Simulation summary

DFT-PBE run on Al5PAs4 [R3m], +1% biaxial strain in the (0001) plane finished: volume = 23.3 Å³/atom
MACE-MPA-0 (machine-learned potential) run on NaLi₂Sb [Fm3̄m] finished: lowest optical-branch frequency at the BZ center (negative for an imaginary mode) = 128.5 1/cm
GW (G0W0@PBE) run on CsKHCl [P4mm] finished: calculated minimum direct band gap = 5.601 eV
DFT-r2SCAN run on cesium tin(IV) iodide (Cs₂SnI₆) [Fm3̄m] finished: a = 11.84 Å, calculated density = 4.590 g/cm³, average nearest-neighbor distance = 3.174 Å, minimum first-shell distance around I = 2.884 Å, distance from I to its farthest first-shell neighbor = 2.884 Å; vs measured: a = 11.67 Å
DFT-PBE run on HfZr₃O₈ [Pmm2], +2% biaxial strain in the (001) plane finished: volume = 11.9 Å³/atom
DFT-PBE run on Ta₂GaC MAX phase [P6₃/mmc], +1% uniaxial strain along [0001], other dimensions held finished: density of states within about 0.2 eV of the Fermi energy = 0.396 states/eV per atom, strain energy = 1.074 meV/atom, tension-positive uniaxial stress = 2.975 GPa
DFT (LDA) run on Nb [Im-3m] finished: volume = 17.0 Å³/atom; vs measured: volume = 18.56 Å³/atom (diffraction)
PBEsol0 run on wurtzite AlN [P63mc], -3% biaxial strain in the (11-20) plane finished: calculated minimum direct band gap = 6.254 eV; vs measured: unstrained AlN (wurtzite, P63mc): band gap = 6.02 eV (298 K)